YbNiGe2 (Immm): calculated and measured properties

Volume: calculated: r2SCAN 17.36 Å³/atom | expt.: 16.98 Å³/atom (293 K, diffraction)